According to r2SCAN, InPt2Mg3 (space group Fd-3m, no. 227) has a rigidity modulus of 33.1 GPa, a modulus of elasticity of 88.8 GPa, a ν of 0.34, a density of 8.46 g/cm^3, a bulk modulus (K) of 93.7 GPa and a universal anisotropy index A^U of 0.49. At the r2SCAN level, CrMoNb2 (space group P4/mmm, no. 123) shows a rigidity modulus of 63.2 GPa, a modulus of elasticity of 169 GPa, a ν of 0.34, a density of 8.71 g/cm^3, a bulk modulus (K) of 175 GPa and a universal anisotropy index A^U of 1.4. At the r2SCAN level, Zn2PdO4 (space group Imma) shows a rigidity modulus of 57.5 GPa, a modulus of elasticity of 155 GPa, a ν of 0.35, a density of 6.50 g/cm^3, a bulk modulus (K) of 167 GPa and a universal anisotropy index A^U of 0.51. At the r2SCAN level, Tb5S7 (space group C2/m, no. 12) shows a rigidity modulus of 41.4 GPa, a modulus of elasticity of 107 GPa, a ν of 0.29, a density of 6.10 g/cm^3, a bulk modulus (K) of 83.4 GPa and a universal anisotropy index A^U of 0.41. At the r2SCAN level, AgAsO2 (space group C2) shows a rigidity modulus of 16.9 GPa, a modulus of elasticity of 45.5 GPa, a ν of 0.34, a density of 5.35 g/cm^3, a bulk modulus (K) of 47.2 GPa and a universal anisotropy index A^U of 1.3. At the r2SCAN level, copper(II) hexafluorotitanate (CuTiF6) (space group P-1, no. 2) shows a rigidity modulus of 24.7 GPa, a modulus of elasticity of 55.0 GPa, a ν of 0.11, a density of 3.70 g/cm^3, a bulk modulus (K) of 18.6 GPa and a universal anisotropy index A^U of 3.0. According to r2SCAN, Ga4Ni9Mn3 (space group P4/mmm, no. 123) has a rigidity modulus of 69.3 GPa, a modulus of elasticity of 184 GPa, a ν of 0.32, a density of 8.58 g/cm^3, a bulk modulus (K) of 174 GPa and a universal anisotropy index A^U of 3.5. At the r2SCAN level, Ni3Ta (space group P21/m, no. 11) shows a rigidity modulus of 97.0 GPa, a modulus of elasticity of 257 GPa, a ν of 0.32, a density of 12.4 g/cm^3, a bulk modulus (K) of 244 GPa and a universal anisotropy index A^U of 0.36. According to r2SCAN, Zr2TaC2 (space group C2/c) has a rigidity modulus of 130 GPa, a modulus of elasticity of 317 GPa, a ν of 0.22, a density of 8.71 g/cm^3, a bulk modulus (K) of 188 GPa and a universal anisotropy index A^U of 0.34. At the r2SCAN level, CoTi2Zr (space group Cmcm, no. 63) shows a rigidity modulus of 40.9 GPa, a modulus of elasticity of 111 GPa, a ν of 0.35, a density of 6.09 g/cm^3, a bulk modulus (K) of 125 GPa and a universal anisotropy index A^U of 1.7. According to r2SCAN+rVV10, Cu2BaSb2Se6 (space group P-1, no. 2) has a rigidity modulus of 10.9 GPa, a modulus of elasticity of 26.8 GPa, a ν of 0.23, a density of 4.93 g/cm^3, a bulk modulus (K) of 13.3 GPa and a universal anisotropy index A^U of 3.7. Measurements on SrY2O4 (Pnma) find a shear modulus of 64 GPa (polycrystal, 99% dense, ultrasonic pulse-echo), a Young's modulus of 162 GPa (CaFe2O4 type, orthorhombic, ceramic, 298 K, about 99% dense, ultrasonic pulse-echo) and a density of 5.28 g/cm³ (polycrystal, 298 K, 98.8% dense, geometric measurement). At the r2SCAN level, SrY2O4 (space group Pnma) shows a rigidity modulus of 68.5 GPa, a modulus of elasticity of 173 GPa, a ν of 0.26, a density of 5.35 g/cm^3, a bulk modulus (K) of 118 GPa and a universal anisotropy index A^U of 0.19. At the r2SCAN level, BaCa (space group P4/nmm) shows a rigidity modulus of 6.2 GPa, a modulus of elasticity of 15.6 GPa, a ν of 0.26, a density of 2.68 g/cm^3, a bulk modulus (K) of 11.0 GPa and a universal anisotropy index A^U of 3.7. At the r2SCAN+rVV10 level, GaNi3Te2 (space group P63/mmc, no. 194) shows a rigidity modulus of 29.4 GPa, a modulus of elasticity of 75.2 GPa, a ν of 0.28, a density of 7.68 g/cm^3, a bulk modulus (K) of 45.3 GPa and a universal anisotropy index A^U of 2.3. At the r2SCAN level, Y2RhIrIn4 (space group Amm2) shows a rigidity modulus of 32.6 GPa, a modulus of elasticity of 88.3 GPa, a ν of 0.35, a density of 8.90 g/cm^3, a bulk modulus (K) of 99.3 GPa and a universal anisotropy index A^U of 2.0. According to r2SCAN, Al2GaAuCa (space group I4mm, no. 107) has a rigidity modulus of 43.5 GPa, a modulus of elasticity of 111 GPa, a ν of 0.27, a density of 6.09 g/cm^3, a bulk modulus (K) of 80.8 GPa and a universal anisotropy index A^U of 0.19. According to r2SCAN, TaRuPt2 (space group P4/mmm) has a rigidity modulus of 155 GPa, a modulus of elasticity of 396 GPa, a ν of 0.28, a density of 18.5 g/cm^3, a bulk modulus (K) of 298 GPa and a universal anisotropy index A^U of 0.32. At the r2SCAN+rVV10 level, Sn2Ag2Ca3P4 (space group P-3m1, no. 164) shows a rigidity modulus of 21.2 GPa, a modulus of elasticity of 55.9 GPa, a ν of 0.32, a density of 4.49 g/cm^3, a bulk modulus (K) of 45.9 GPa and a universal anisotropy index A^U of 1.2. According to r2SCAN, ScMoB4 (space group Immm) has a rigidity modulus of 227 GPa, a modulus of elasticity of 526 GPa, a ν of 0.16, a density of 5.59 g/cm^3, a bulk modulus (K) of 254 GPa and a universal anisotropy index A^U of 0.21. According to r2SCAN, PdBaGe (space group P213, no. 198) has a rigidity modulus of 21.5 GPa, a modulus of elasticity of 57.7 GPa, a ν of 0.35, a density of 6.66 g/cm^3, a bulk modulus (K) of 62.3 GPa and a universal anisotropy index A^U of 0.23. At the r2SCAN level, PdMg3 (space group P63/mmc, no. 194) shows a rigidity modulus of 19.5 GPa, a modulus of elasticity of 53.2 GPa, a ν of 0.36, a density of 3.84 g/cm^3, a bulk modulus (K) of 63.7 GPa and a universal anisotropy index A^U of 0.83. At the r2SCAN level, SnAg2LaSi (space group I4mm, no. 107) shows a rigidity modulus of 45.0 GPa, a modulus of elasticity of 114 GPa, a ν of 0.27, a density of 7.52 g/cm^3, a bulk modulus (K) of 83.6 GPa and a universal anisotropy index A^U of 0.23. According to r2SCAN, IrY2Ge2 (space group C2/m, no. 12) has a rigidity modulus of 58.5 GPa, a modulus of elasticity of 148 GPa, a ν of 0.27, a density of 8.26 g/cm^3, a bulk modulus (K) of 105 GPa and a universal anisotropy index A^U of 0.17. According to r2SCAN, Ru2Ba3O7 (space group I4/mmm, no. 139) has a rigidity modulus of 68.3 GPa, a modulus of elasticity of 175 GPa, a ν of 0.28, a density of 6.99 g/cm^3, a bulk modulus (K) of 134 GPa and a universal anisotropy index A^U of 0.34. According to r2SCAN, Au3Pd4Mg (space group I4/mmm, no. 139) has a rigidity modulus of 46.2 GPa, a modulus of elasticity of 126 GPa, a ν of 0.36, a density of 13.5 g/cm^3, a bulk modulus (K) of 154 GPa and a universal anisotropy index A^U of 1.3. According to r2SCAN, ZnMg4O5 (space group C2/m, no. 12) has a rigidity modulus of 119 GPa, a modulus of elasticity of 291 GPa, a ν of 0.22, a density of 4.30 g/cm^3, a bulk modulus (K) of 171 GPa and a universal anisotropy index A^U of 0.24. At the r2SCAN level, AlPtPdY (space group P-3m1, no. 164) shows a rigidity modulus of 44.3 GPa, a modulus of elasticity of 119 GPa, a ν of 0.34, a density of 9.27 g/cm^3, a bulk modulus (K) of 122 GPa and a universal anisotropy index A^U of 0.07. At the r2SCAN+rVV10 level, TlK3Br4 (space group I4/mmm, no. 139) shows a rigidity modulus of 8.5 GPa, a modulus of elasticity of 22.1 GPa, a ν of 0.30, a density of 3.78 g/cm^3, a bulk modulus (K) of 18.8 GPa and a universal anisotropy index A^U of 3.9. When MnSrF6 (BaGeF6 type, R-3m) is measured, the density is 4.43 g/cm³ (powder, X-ray density). According to r2SCAN+U, MnSrF6 (space group R-3, no. 148) has a rigidity modulus of 10.2 GPa, a modulus of elasticity of 25.4 GPa, a ν of 0.24, a density of 3.67 g/cm^3, a bulk modulus (K) of 15.8 GPa and a universal anisotropy index A^U of 27. According to r2SCAN+rVV10, C5H9NS2 (space group P-1, no. 2) has a rigidity modulus of 5.3 GPa, a modulus of elasticity of 13.7 GPa, a ν of 0.30, a density of 1.42 g/cm^3, a bulk modulus (K) of 10.7 GPa and a universal anisotropy index A^U of 2.4. As measured, Pd3B (Pnma) has a density of 10.925 g/cm³ (X-ray). According to r2SCAN, Pd3B (space group P6322, no. 182) has a rigidity modulus of 49.1 GPa, a modulus of elasticity of 135 GPa, a ν of 0.38, a density of 10.3 g/cm^3, a bulk modulus (K) of 184 GPa and a universal anisotropy index A^U of 0.10. At the r2SCAN level, Al3MnSc3Ge2 (space group P-62m, no. 189) shows a rigidity modulus of 72.2 GPa, a modulus of elasticity of 174 GPa, a ν of 0.20, a density of 4.41 g/cm^3, a bulk modulus (K) of 98.2 GPa and a universal anisotropy index A^U of 0.34.